Calculated properties

We ran r2SCAN meta-GGA on alpha-tellurium dioxide (without spin polarization) and found that its mean atomic volume is 15 Å^3/atom. Experimentally, TeO2 (P41212) has a volume of 14.66 Å³/atom (diffraction).

When Ru5Rh7 intermetallic (space group Cmmm) is calculated with r²SCAN+rVV10, the net spin moment is 0.0 μB/atom.

When Mg24NiB8N24 (space group P3m1) (without spin polarization) is calculated with r2SCAN meta-GGA, the formation energy per atom is -1.0 eV per atom.

When AgHg2AlTe4 (space group I-42m) is calculated with HSE06 hybrid DFT, the calculated band gap is 1.0 eV.